Calculated properties

| compound | symmetry | case | theory | remark | result | observed |
|---|---|---|---|---|---|---|
| GeSi | R-3m | - | PBEsol, with HSE06's band energies | - | p-type weighted mobility μ<sub>p</sub>(m<sub>d</sub>*/m<sub>0</sub>)^(3/2) 420 cm²/Vs; μ<sub>p</sub> in the basal plane of a uniaxial (tetragonal, trigonal or hexagonal) crystal 1500 cm²/Vs | - |
| Ba6PdTe3 | P-3m1 | - | r²SCAN+rVV10 | - | mass per unit volume 4.63 g/cm3; energy relative to the most stable decomposition products 54 meV/atom; E<sub>coh</sub> 3.87 eV atom⁻¹; density of states at the Fermi level 0.40 per eV per atom | - |
| cubic MgNi<sub>2</sub>Sb | Fm-3m, #225 | - | r²SCAN | - | mean linear thermal expansion coefficient at 300 K within the full quasi-harmonic approximation (r2SCAN) 28.8 10⁻⁶/K; fraction of the positive contribution to thermal expansion canceled by modes with negative Grüneisen parameters at 300 K (r2SCAN) 0.00 % | - |
| hexagonal Nd<sub>4</sub>NiSi<sub>3</sub>O<sub>13</sub> | P6<sub>3</sub>, #173 | - | r²SCAN | - | heat of formation -3.2 eV atom⁻¹ | - |
| cubic Nb<sub>12</sub>PtGe<sub>3</sub> | Fm-3, #202 | - | r²SCAN | - | heat of formation -0.4 eV atom⁻¹ | - |
| orthorhombic SrFeCuAs<sub>2</sub> | Cccm, #66 | - | r²SCAN | - | maximum local magnetic moment 2.93 μ_B; saturation magnetisation μ_0M_s 0.00 T; abs((N_↑ − N_↓)/(N_↑ + N_↓)) at E<sub>F</sub> 0.00 %; energy of the lowest non-ferromagnetic order relative to the ferromagnetic state -157 meV per magnetic atom | - |
| trigonal NaTi<sub>3</sub>W<sub>2</sub>Fe<sub>2</sub>Co<sub>3</sub>As<sub>6</sub> | P3m1, #156 | (01-13)-oriented surface, spin-restricted | r²SCAN | may be polar | surface energy per unit area 1.8 J/m² | - |
| orthorhombic osmium disilicide | Cmce, #64 | - | DD-r²SCANH with spin-orbit coupling | - | computed bandgap 1.4 eV | band gap 1.4 eV (thermal activation of high-temperature resistivity) |